HSE run on Cu4Cd2SiGeS8 (Amm2), on the lattice of Cu4Zn2SiGeS8 finished: computed E_gap = 2.3 eV
GGA-PBEsol run on Cl₆Mg₂Pb (P-31m), +3% biaxial strain in the (0001) plane, other dimensions held finished: computed E_gap = 4.0 eV
GGA-PBEsol run on In₃N₂Sb (P31m), +1% uniaxial strain along [0001] finished: computed E_gap = 0.0 eV
SCAN+rVV10 run on Al₅Co₂NiPt₂ (Amm2), +2.4% uniaxial strain along [010] finished: computed E_gap = 0.0 eV
HSE run on CaO₄Zn₃ (P1), P1 order with 42% unlike pairs (remark: doubtful: a label or description may not fit the structure that was computed) finished: computed E_gap = 3.0 eV
HSE run on Ni3Pt4Cu (P4/mmm) finished: computed E_gap = 0.0 eV
r2SCAN+D3(BJ) run on NbS2 (Fmm2) finished: computed E_gap = 0.0 eV [measured: NbS2 (2H, P63/mmc): band gap 0 eV (a metal, no gap)]
HSE run on GeSe₂ (Pbcn) finished: computed E_gap = 0.0 eV [measured: GeSe2 (amorphous): optical gap 2.2 eV (optical absorption)]
WC run on Al₃Ru (P6₃/mmc) finished: computed E_gap = 0.0 eV
DD-RSH-CAM run on β-Br₃CsPb, +1.2% biaxial strain in the (001) plane finished: computed E_gap = 3.3 eV
HSE run on Hg₃MnSe₄ (P-43m), spins ferromagnetic (remark: doubtful) finished: computed E_gap = 0.3 eV
HSE run on BaO₉Ta₇ (P4/mmm) finished: computed E_gap = 0.0 eV
HSE run on NiO₃Se (Pnma), -4.5% biaxial strain in the (001) plane, other dimensions held (remark: not the ground state) finished: computed E_gap = 4.2 eV
HSE run on B₂IrPdSc (I-4m2), on the lattice of ScIrCoB2 finished: computed E_gap = 0.0 eV
HSE06+D3(BJ) run on montroydite (HgO) (Pnma) finished: computed E_gap = 2.2 eV [measured: band gap 2.2 eV (at an unstated temperature)]
rSCAN run on Al₂CuMo (P4/mmm), +2.4% biaxial strain in the (100) plane, other dimensions held finished: computed E_gap = 0.0 eV